rhombohedral ordered Cd0.25Zn0.75O in R3m
functional: HSE06
calculated direct band gap: 1.673 eV
expt.: Cd0.25Zn0.75O (alloy, P63mc): band gap = 2.46 eV (film, near-band-edge luminescence)

HfZrMoRh in P4mm
functional: N12-SX
N(E) within ~0.2 eV of E_F: 0.524 states/eV per atom
average band velocity magnitude at E_F: 5.342 10⁵ m/s

Si3GeO8 in Pmmm
functional: HSE06
calculated direct band gap: 6.282 eV

triclinic Cu2GaAlOSe3 in P1
functional: HSE06
calculated direct band gap: 1.360 eV

YAuZn2Ge in I4mm
functional: PBEsol
N(E) within ~0.2 eV of E_F: 0.303 states/eV per atom
G_VRH: 45.17 GPa
Young's modulus (Voigt–Reuss–Hill average): 117.9 GPa
C11: 153.1 GPa
C12: 67.10 GPa
C13: 74.78 GPa

Y3ZnAl3Si2 in P-62m
functional: PBEsol
lowest ω_opt(Γ) (< 0 if imaginary): 120.3 cm-1
phonon-limited in-plane resistivity ρ_ab at 300 K: 44.38 micro-ohm cm
phonon-limited electrical resistivity ρ_c at 300 K: 59.12 micro-ohm cm
electron-phonon interaction constant lambda: 0.475
mean free path l_e of conduction electrons at 300 K: 5.289 nm

Mg2GeSe4 in Fd-3m
functional: TM
volume: 23 Å³/atom

monoclinic CuBi2MnO6 in C2/m
functional: HSE06
remark: not the ground state
maximum site-projected spin moment: 2.763 μ_B